Calculations on Ce2HfO6 (space group No. 164) (-3% uniaxial strain along [0001], other dimensions held) with r2SCAN meta-GGA (remark: doubtful) yield an effective mass of electrons of 4.02 m₀.

Calculations on In2Sn2Te5 (space group No. 156) (P3m1 order with 21% unlike pairs) with HSE06 hybrid DFT (remark: doubtful: it includes the strain energy of another functional's geometry) yield a total energy with respect to the P-3m1 configuration with 29% unlike-atom pairs of 5.579 meV per atom.

With GGA-PBEsol, we obtain for CrAg5 (space group Cmmm) (spins 120° spiral) a net magnetic moment μ of 0.00 μB/atom.

Experiment gives SnTa3 (Pm-3n) a volume of 18.36 Å³/atom (diffraction). With GGA-PBEsol, we obtain for SnTa3 (space group No. 223) an atomic volume of 18.2 Å³/atom.